Calculated properties

In4PBiSb2 in #25 by PET-OMat-S (machine-learned potential) → formation energy -0.1 eV per atom
LiMg6GaO8 in P4/mmm by GGA-PBE → formation energy -2.5 eV per atom
HfVO4 in #14 by GGA-PBE (remark: doubtful: it includes the strain energy of another functional's geometry) → formation energy -2.9 eV per atom
ZrHfSiGe in Pmm2 by DFT-LDA → formation energy -0.6 eV per atom
hexagonal Na3Sb in #194 by DFT-LDA → formation energy -0.5 eV per atom [measured: formation enthalpy = -0.53 eV/atom (298 K, thermochemical tables)]
HfZrO4 in Cmmm by GGA-PBE (remark: doubtful: it includes the strain energy of another functional's geometry) → formation energy -3.5 eV per atom
SbScSe2Te in #160 by DFT-LDA → formation energy -0.8 eV per atom
PbNiHfO4 in #107 by GGA-PBE (remark: doubtful: it includes the strain energy of another functional's geometry) → formation energy -1.8 eV per atom
HfMo2IrO8 in C2/m by GGA-PBE → formation energy -1.9 eV per atom
Cr2MoN3 in #189, ordered P-62m structure with 42% unlike-atom pairs by r²SCAN (remark: doubtful: it includes the strain energy of another functional's geometry) → formation energy -0.5 eV per atom
Nb7CrN8 in #164 by SevenNet-l3i5 (machine-learned potential) → formation energy -0.8 eV per atom
AlB2N3 in #167 by DFT-LDA (remark: doubtful: it includes the strain energy of another functional's geometry) → formation energy -1.3 eV per atom
Fe6CoNi in Amm2 by GGA-PBEsol → formation energy 0.0 eV per atom
Sc5Al3N8 in P3m1 by PET-MAD-S 1.6 (machine-learned potential) → formation energy -1.8 eV per atom
ordered Hf0.2Zr0.8Se2 in #166 by r²SCAN → formation energy -1.2 eV per atom
B1 PbS, starting from the Pmmn structure by GGA-PBEsol → formation energy -0.6 eV per atom [measured: formation enthalpy = -100 kJ/mol (298 K)]
Sr2Pd5Cd5 in #187 by rSCAN (remark: doubtful: it includes the strain energy of another functional's geometry) → formation energy -0.4 eV per atom
CoPt4Ni3Si8 in Pm by WC (remark: doubtful: it includes the strain energy of another functional's geometry) → formation energy -0.6 eV per atom
CuGaW2O8 in #3 by GGA-PBEsol → formation energy -1.9 eV per atom
YTaN2F2 in #115 by SevenNet-0 (machine-learned potential) → formation energy -2.2 eV per atom
Rb2PbCl6 in Fm-3m by PBEsol+D3(BJ) → formation energy -1.5 eV per atom [measured: formation enthalpy = -1293 kJ/mol (single crystal, 298 K)]
ErNi3Ga2 in #189 by GGA-PBE → formation energy -0.6 eV per atom
Ga2NP in #156 by PET-OMAD-S (machine-learned potential) → formation energy -0.3 eV per atom
TiC in P63mc by GGA-PBE → formation energy -0.4 eV per atom [measured: TiC (NaCl type, Fm-3m): formation enthalpy = -185 kJ/mol (298 K)]